[HSEsol] α′-digallium trisulfide [Cc, no. 9]: computed band gap = 2.95 eV; vs observed: band gap 3.05 eV (monoclinic, single crystal, 300 K, thermoreflectance)
[rev-vdW-DF2] half-Heusler LiCdP: computed band gap = 0.56 eV; vs observed: band gap 1.3 eV (half-Heusler)